ScAlN2 (R3m), at 8 GPa
functional: DFT (LDA)
theoretical band gap: 2.98 eV

InNa3P2O8 (C2/m, #12)
functional: hybrid DFT (HSE06)
theoretical band gap: 5.37 eV

SnGe8Si3 (Pmm2, #25)
functional: hybrid DFT (HSE06)
theoretical band gap: 0.67 eV

zircon-type scandium vanadate (I4_1/amd, #141)
functional: revTPSS
theoretical band gap: 2.77 eV
measured: optical gap = 3.49 eV (77 K, lowest band of the luminescence excitation spectrum)

RbPSe3 (Immm, #71)
functional: HLE16
theoretical band gap: 1.40 eV

ZnBe3SeTe3 (Pm, #6), +2% biaxial strain in the (100) plane
functional: hybrid DFT (HSE06)
theoretical band gap: 2.31 eV

Zr2CaSeO8 (Cmmm, #65), on the lattice of CaZr2TeO8
functional: DFT (r2SCAN)
theoretical band gap: 1.31 eV

Ni3Pt5Ir (P31m, #157)
functional: DFT (PBEsol)
theoretical band gap: 0.00 eV

B2AsP (R3m), 2 + 2 superlattice
functional: r2SCAN0
theoretical band gap: 2.54 eV

Sn2OFBr (Cmme, #67)
functional: LDA (VWN)
theoretical band gap: 1.52 eV

Ag2ZnGeTe4 (I-4), +2.4% shear strain between [100] and [001]
functional: PBE0
theoretical band gap: 1.43 eV

MgNaP (F-43m, #216), on the lattice of NaMgAs
functional: hybrid DFT (HSE06)
theoretical band gap: 1.94 eV

Nb2TiWC4 (Pmm2, #25)
functional: DFT (r2SCAN)
theoretical band gap: 0.00 eV

Ti2PbO5 (Pmmn, #59), on the lattice of CaTi2O5
functional: hybrid DFT (HSE06)
theoretical band gap: 3.44 eV

Ti2Y (R-3m, #166)
functional: optPBE-vdW
theoretical band gap: 0.00 eV

Ti3Se (Cmcm, #63)
functional: HSEsol
theoretical band gap: 0.00 eV

SnGeSiO6 (P312), -4.5% biaxial strain in the (0001) plane
functional: DFT (PBEsol)
theoretical band gap: 2.83 eV

LiInZrSe3 (P21/m)
functional: r2SCAN0
theoretical band gap: 1.80 eV

RhRu4MoNb2 (P4/mmm, #123)
functional: hybrid DFT (HSE06)
theoretical band gap: 0.00 eV

Hf3S2Se2Te2 (C2/m, #12)
functional: r2SCAN+D3(BJ)-ATM
theoretical band gap: 0.00 eV

PdCuBa4O6 (C2/m, #12)
functional: DFT (PBEsol)
theoretical band gap: 0.00 eV

AgPdSrBa (Amm2, #38), +2% biaxial strain in the (001) plane, other dimensions held
functional: DFT (PBEsol)
theoretical band gap: 0.00 eV

Fe2Mn4GeSi (P-4m2, #115), at 8 GPa
functional: hybrid DFT (HSE06)
theoretical band gap: 0.00 eV

MgSnO3 (magnesium metastannate) (P2_1/m, #11)
functional: hybrid DFT (HSE06)
theoretical band gap: 4.13 eV
measured: MgSnO3 (phase not stated): optical gap = 3.38 eV (film, direct allowed, spray-deposited from 1:1 Mg:Sn solution, annealed at 500 C, Tauc plot)

PtK2Se2 (Immm, #71)
functional: hybrid DFT (HSE06)
theoretical band gap: 1.99 eV

Hg3BeTeS3 (R3m, #160), -0.8% uniaxial strain along [1-100]
functional: mBEEF
theoretical band gap: 0.78 eV

ZnAg3La4 (P4/mmm, #123), at 8 GPa
functional: hybrid DFT (HSE06)
theoretical band gap: 0.00 eV

Pd2Nb (Fmmm, #69)
functional: hybrid DFT (HSE06)
theoretical band gap: 0.00 eV

orthorhombic yttrium indium oxide, +2.25% shear strain between [001] and [010]
functional: HISS
theoretical band gap: 5.19 eV
measured: unstrained YInO3 (P63cm): band gap = 3.8 eV (powder, diffuse reflectance edge)

Sc2SiAl (Pmma)
functional: AM05
theoretical band gap: 0.00 eV

ordered Sc0.8Ga0.2N (R-3m, #166)
functional: vdW-DF
theoretical band gap: 0.47 eV

ZnSr2O3 (Immm, #71)
functional: DFT (LDA)
theoretical band gap: 0.93 eV